With DFT-r2SCAN, we obtain for orthorhombic SrMg5In7 intermetallic (Imm2) an elastic constant (C11) of 59.8 GPa, an elastic constant (C12) of 32.2 GPa, an elastic constant (C13) of 27.8 GPa, an elastic constant (C22) of 62.1 GPa, an elastic constant (C23) of 30.7 GPa and an elastic constant (C33) of 81.9 GPa.
Calculations on TiV4Ga (Cmmm) with DFT-r2SCAN yield an elastic constant (C11) of 227 GPa, an elastic constant (C12) of 95.5 GPa, an elastic constant (C13) of 49.1 GPa, an elastic constant (C22) of 214 GPa, an elastic constant (C23) of 98.5 GPa and an elastic constant (C33) of 209 GPa.
Calculations on orthorhombic SrCa5Zn6 intermetallic (Cmmm) with DFT-r2SCAN yield an elastic constant (C11) of 72.7 GPa, an elastic constant (C12) of 8.5 GPa, an elastic constant (C13) of 23.5 GPa, an elastic constant (C22) of 71.4 GPa, an elastic constant (C23) of 24.7 GPa and an elastic constant (C33) of 56.4 GPa.
With DFT-r2SCAN, we obtain for tetragonal YAg2Ge2 (yttrium silver germanide) (I4/mmm) an elastic constant (C11) of 141 GPa, an elastic constant (C12) of 66.3 GPa, an elastic constant (C13) of 68.7 GPa, an elastic constant (C33) of 145 GPa, an elastic constant (C44) of 48.9 GPa and an elastic constant (C66) of 38.4 GPa.
Calculations on Sr2Cu4ZnSi3 (P-4m2) with DFT-r2SCAN yield an elastic constant (C11) of 164 GPa, an elastic constant (C12) of 24.6 GPa, an elastic constant (C13) of 66.1 GPa, an elastic constant (C33) of 128 GPa, an elastic constant (C44) of 55.4 GPa and an elastic constant (C66) of 33.2 GPa.
Calculations on rhombohedral Sc4Pt3Ge (scandium platinum germanide) (R-3m) with DFT-r2SCAN yield an elastic constant (C11) of 185 GPa, an elastic constant (C12) of 116 GPa, an elastic constant (C13) of 97.4 GPa, an elastic constant (C33) of 203 GPa, an elastic constant (C44) of 35.6 GPa and an elastic constant (C14) of -14.3 GPa.
Calculations on trigonal LaMgPt2Al2 intermetallic (P-3m1) with DFT-r2SCAN yield an elastic constant (C11) of 185 GPa, an elastic constant (C12) of 92.0 GPa, an elastic constant (C13) of 69.8 GPa, an elastic constant (C33) of 123 GPa, an elastic constant (C44) of 19.4 GPa and an elastic constant (C14) of 5.0 GPa.
Calculations on triclinic C10H8N2O4Zn (P-1) with r2SCAN+rVV10 yield an elastic constant (C45) of -0.7 GPa, an elastic constant (C46) of 0.9 GPa and an elastic constant (C56) of -1.4 GPa.
With DFT-r2SCAN, we obtain for PrAu2Al2 (P4/nmm) an elastic constant (C11) of 173 GPa, an elastic constant (C12) of 56.6 GPa, an elastic constant (C13) of 88.1 GPa, an elastic constant (C33) of 155 GPa, an elastic constant (C44) of 51.7 GPa and an elastic constant (C66) of 34.6 GPa.
Calculations on Sc2PtSn (P21/m) with DFT-r2SCAN yield an elastic constant (C11) of 174 GPa, an elastic constant (C12) of 82.2 GPa, an elastic constant (C13) of 67.5 GPa, an elastic constant (C22) of 186 GPa, an elastic constant (C23) of 85.6 GPa and an elastic constant (C33) of 121 GPa.
Calculations on Na6H5F (C2/m) with DFT-r2SCAN yield an elastic constant (C46) of -1.6 GPa.
Calculations on RuB2-type osmium diboride with DFT-r2SCAN yield an elastic constant (C11) of 569 GPa, an elastic constant (C12) of 179 GPa, an elastic constant (C13) of 129 GPa, an elastic constant (C22) of 596 GPa, an elastic constant (C23) of 186 GPa and an elastic constant (C33) of 790 GPa.
Calculations on tetragonal HfTiNbPd intermetallic (P4mm) with DFT-r2SCAN yield an elastic constant (C11) of 193 GPa, an elastic constant (C12) of 145 GPa, an elastic constant (C13) of 114 GPa, an elastic constant (C33) of 211 GPa, an elastic constant (C44) of 62.9 GPa and an elastic constant (C66) of 67.7 GPa.
Calculations on monoclinic Ca2NiSi2 (calcium nickel silicide) (C2/m) with DFT-r2SCAN yield an elastic constant (C44) of 29.5 GPa, an elastic constant (C55) of 42.8 GPa, an elastic constant (C66) of 30.2 GPa, an elastic constant (C15) of -9.3 GPa, an elastic constant (C25) of 16.2 GPa and an elastic constant (C35) of -16.4 GPa.
Calculations on C40 VSi2 (P6222) with DFT-r2SCAN yield an elastic constant (C11) of 403 GPa, an elastic constant (C12) of 57.3 GPa, an elastic constant (C13) of 78.2 GPa, an elastic constant (C33) of 466 GPa and an elastic constant (C44) of 146 GPa. Experimentally, VSi2 (P6222) has a C11 of 357.8 GPa (experimental value quoted from Chu et al. 1996), a C12 of 50.6 GPa (experimental value quoted from Chu et al. 1996), a C13 of 68.1 GPa (experimental value quoted from Chu et al. 1996), a C33 of 422.3 GPa (experimental value quoted from Chu et al. 1996) and a C44 of 135.7 GPa (experimental value quoted from Chu et al. 1996).
With DFT-r2SCAN, we obtain for La3ZrAl8 (R3m) an elastic constant (C11) of 145 GPa, an elastic constant (C12) of 42.3 GPa, an elastic constant (C13) of 50.3 GPa, an elastic constant (C33) of 134 GPa, an elastic constant (C44) of 61.0 GPa and an elastic constant (C14) of 8.9 GPa.
Calculations on rhombohedral Y2FeIr3 intermetallic (R-3m) with DFT-r2SCAN yield an elastic constant (C11) of 301 GPa, an elastic constant (C12) of 110 GPa, an elastic constant (C13) of 119 GPa, an elastic constant (C33) of 306 GPa, an elastic constant (C44) of 51.9 GPa and an elastic constant (C14) of 8.5 GPa.
Calculations on AgRhTeO6 (P-31c) with DFT-r2SCAN yield an elastic constant (C11) of 240 GPa, an elastic constant (C12) of 126 GPa, an elastic constant (C13) of 45.7 GPa, an elastic constant (C33) of 84.2 GPa, an elastic constant (C44) of 7.0 GPa and an elastic constant (C15) of -10.3 GPa.
Calculations on orthorhombic BaVO3 (barium vanadium oxide) (C2221) with r2SCAN+U yield an elastic constant (C11) of 215 GPa, an elastic constant (C12) of 71.4 GPa, an elastic constant (C13) of 49.9 GPa, an elastic constant (C22) of 256 GPa, an elastic constant (C23) of 59.6 GPa and an elastic constant (C33) of 271 GPa.
With DFT-r2SCAN, we obtain for tetragonal ZrNbN (zirconium niobium nitride) (P4/nmm) an elastic constant (C11) of 318 GPa, an elastic constant (C12) of 146 GPa, an elastic constant (C13) of 140 GPa, an elastic constant (C33) of 394 GPa, an elastic constant (C44) of 102 GPa and an elastic constant (C66) of 127 GPa.
Calculations on triclinic C8H16CuN8Pt (P-1) with r2SCAN+rVV10 yield an elastic constant (C11) of 26.1 GPa, an elastic constant (C12) of 9.5 GPa, an elastic constant (C13) of 12.0 GPa, an elastic constant (C22) of 15.8 GPa, an elastic constant (C23) of 10.1 GPa and an elastic constant (C33) of 25.4 GPa.
With DFT-r2SCAN, we obtain for CdZnO2 (P21) an elastic constant (C11) of 233 GPa, an elastic constant (C12) of 76.1 GPa, an elastic constant (C13) of 92.7 GPa, an elastic constant (C22) of 213 GPa, an elastic constant (C23) of 110 GPa and an elastic constant (C33) of 204 GPa.
Calculations on orthorhombic niobium (Nb) (Cccm) with DFT-r2SCAN yield an elastic constant (C44) of 28.3 GPa, an elastic constant (C55) of 20.0 GPa and an elastic constant (C66) of 19.8 GPa.
Calculations on orthorhombic CaZn6Ga6 intermetallic (Immm) with DFT-r2SCAN yield an elastic constant (C11) of 76.8 GPa, an elastic constant (C12) of 63.6 GPa, an elastic constant (C13) of 55.7 GPa, an elastic constant (C22) of 100 GPa, an elastic constant (C23) of 59.4 GPa and an elastic constant (C33) of 99.8 GPa.
Calculations on monoclinic MnRh2Zn6 intermetallic (C2/m) with DFT-r2SCAN yield an elastic constant (C44) of 86.2 GPa, an elastic constant (C55) of 73.1 GPa, an elastic constant (C66) of 77.6 GPa, an elastic constant (C15) of -3.2 GPa, an elastic constant (C25) of -0.3 GPa and an elastic constant (C35) of 4.2 GPa.
With DFT-r2SCAN, we obtain for tetragonal Pt4Cu5 intermetallic (I4/mmm) an elastic constant (C11) of 319 GPa, an elastic constant (C12) of 124 GPa, an elastic constant (C13) of 184 GPa, an elastic constant (C33) of 273 GPa, an elastic constant (C44) of 99.0 GPa and an elastic constant (C66) of 27.9 GPa.
Calculations on hexagonal Nb3SeS3 (P63/m) with DFT-r2SCAN yield an elastic constant (C11) of 121 GPa, an elastic constant (C12) of 47.0 GPa, an elastic constant (C13) of 65.7 GPa, an elastic constant (C33) of 196 GPa and an elastic constant (C44) of 66.4 GPa.
Calculations on rhombohedral GaAlV2O6 (gallium aluminum vanadium oxide) (R3) with r2SCAN+U yield an elastic constant (C15) of 0.3 GPa.
Calculations on orthorhombic ZrPtSi (zirconium platinum silicide) (Pnma) with DFT-r2SCAN yield an elastic constant (C44) of 119 GPa, an elastic constant (C55) of 114 GPa and an elastic constant (C66) of 121 GPa.
Calculations on triclinic C10H10N8Ni (P-1) with r2SCAN+rVV10 yield an elastic constant (C11) of 31.8 GPa, an elastic constant (C12) of 7.2 GPa, an elastic constant (C13) of 7.6 GPa, an elastic constant (C22) of 14.1 GPa, an elastic constant (C23) of 11.0 GPa and an elastic constant (C33) of 26.9 GPa.
Calculations on tetragonal MgAg2GeSe4 (I-4) with r2SCAN+rVV10 yield an elastic constant (C11) of 66.9 GPa, an elastic constant (C12) of 49.2 GPa, an elastic constant (C13) of 46.7 GPa, an elastic constant (C33) of 58.3 GPa, an elastic constant (C44) of 13.2 GPa and an elastic constant (C66) of 21.4 GPa.
Calculations on cubic cesium dodecaborate (Cs2B12H12) (Fm-3) with DFT-r2SCAN yield an elastic constant (C11) of 15.9 GPa, an elastic constant (C12) of 8.0 GPa and an elastic constant (C44) of 5.9 GPa.